First-principles data

Q: What does EAM (force field) give for L12 FePd$_{3}$?
A: The VRH shear modulus G is 58.63 GPa, the VRH Young's modulus is 160.0 GPa, the second-order elastic constant C$_{11}$ is 242.2 GPa, the second-order elastic constant C$_{12}$ is 174.0 GPa, the second-order elastic constant C$_{44}$ is 84.30 GPa and the isotropic Poisson ratio (VRH) is 0.364.
Measurements on it find a C11 of 206 GPa (L12 ordered (Cu3Au type), 80 K) and a C44 of 90 GPa (L12 ordered (Cu3Au type), 80 K).

Task: estimate the MACE-MPA-0 (machine-learned potential) result for Ti3MoCN3 (space group Amm2, orthorhombic).
Answer: VRH shear modulus G 146.1 GPa and VRH Young's modulus 364.4 GPa